GGA-PBEsol predicts that Mg4CBr4 (I4/mmm) (at 1.5 GPa) has a theoretical Eg of 0.99 eV.
GGA-PBE gives B4SbAs3 (P-43m) (on the lattice of B4SbP3) a theoretical min. direct gap of 1.005 eV.
GGA-PBEsol predicts that Cd2Na (Fd-3m) has an atomic volume of 23.8 A^3/atom.
GGA-PBEsol gives AlScBN3 (P3m1) (remark: doubtful) an orientationally averaged effective hole mass (harmonic average) of 1.435 mₑ.
GGA-PBE predicts that SnTiPb2O6 (Pmm2) (+0.75% biaxial strain in the (100) plane) has a unit-cell edge length a of 4.011 Å, a b of 8.063 Å, a lattice constant c of 4.309 Å, a volumetric mass density of 8.066 g/cc, an average nearest-neighbor distance ⟨dNN⟩ of 2.067 Å and a shortest Sn nearest-neighbour distance of 2.030 Å.
PBEsol+D3(BJ) gives Au2FI (Amm2) (remark: doubtful: it includes the strain energy of another functional's geometry) a heat of formation of -0.31 eV per atom.
revPBE gives RuNa4O4 (I4/m) a max. atomic spin moment ms of 0.957 μ_B.
GGA-PBEsol predicts that GaAl3N4 (Pm) (+1.2% shear strain between [100] and [010]) has a theoretical Eg of 3.45 eV. In the lab, GaAl3N4 (alloy, P63mc) shows a band gap of 5.2 eV (film, doped, 295 K, photoluminescence).
PET-OMat-S (machine-learned potential) gives ordered Cd0.5Zn0.5WO4 (P2) a G_Hill of 40.62 GPa, an aggregate Young's modulus Y (VRH) of 109.6 GPa, a polycrystalline Poisson's ratio ν (Hill average) of 0.349, a longitudinal wave velocity of the polycrystalline aggregate of 4.837 km/s, a transverse acoustic velocity vT in polycrystalline form of 2.328 km/s and a Debye temperature from elastic constants of 336.3 K.
GGA-PBEsol gives Pt2Pd (Immm) a heat of formation of -0.02 eV per atom.
GGA-PBEsol gives an isolated sheet of MnCdCl4 (+1% uniaxial strain in its plane, at right angles to a shortest lattice vector) an ionization potential of 6.20 eV.
r²SCAN gives AlInScN3 (P-3m1) (P-3m1 order with 33% unlike pairs) a unit-cell edge length a of 3.126 Å, a lattice constant c of 15.27 Å, a volumetric mass density of 5.883 g/cc and an average nearest-neighbor distance ⟨dNN⟩ of 2.177 Å.
r²SCAN gives Ti3MoN2 (Imm2) (-3% biaxial strain in the (001) plane, other dimensions held) a density of states within about 0.2 eV of the Fermi energy of 0.584 states/eV per atom.
HSE06@PBE gives ordered Ga0.5Al0.5BN2 (Cm) (-1% biaxial strain in the (100) plane) a theoretical Eg of 5.48 eV.
r²SCAN gives PdCoMn (P3m1) a theoretical Eg of 0.00 eV.
HSE predicts that Ge4STe3 (Pm) (+1% uniaxial strain along [001]) has a theoretical Eg of 0.64 eV.
PBE+U predicts that ordered Sn0.5Si0.5O2 (F-43m) (remark: doubtful) has an orientationally averaged effective hole mass (harmonic average) of 2.542 mₑ.
GGA-PBEsol gives ordered Cd0.75Zn0.25Se (P3m1) a unit-cell edge length a of 4.207 Å, a lattice constant c of 13.87 Å, a volumetric mass density of 5.614 g/cc and an average nearest-neighbor distance ⟨dNN⟩ of 2.558 Å.
GGA-PBE gives CuLi2TlS2 (P-6m2) a density of states within about 0.2 eV of the Fermi energy of 0.156 states/eV per atom.
vdW-DF-C09 gives 1T-hafnium(IV) selenide (P-3m1) (at 4 GPa) (remark: without LO-TO splitting) a highest phonon wavenumber at q = 0 (without LO–TO splitting) of 230 1/cm.
PET-OMat-S (machine-learned potential) predicts that GeSi2N4 (P21/m) has an atomic volume of 11.3 A^3/atom.
PET-MAD-S 1.6 (machine-learned potential) gives ordered Hf0.4Ti0.6N (R-3m) (-1% biaxial strain in the (0001) plane) a strain energy Es of 2.656 meV atom⁻¹ and an average in-plane stress (tensile positive) of -4.163 GPa.
mBJ gives In5GaN6 (P3m1) a theoretical min. direct gap of 0.960 eV.
GGA-PBE predicts that AlMo4Se8 (F-43m) (started as Imm2) (remark: doubtful: the cell's symmetry or starting geometry may have kept it from a lower structure) has a volumetric mass density of 6.376 g/cc, an average nearest-neighbor distance ⟨dNN⟩ of 2.455 Å, a unit-cell edge length a of 10.28 Å and a minimum pair distance r_min around Mo sites of 2.475 Å.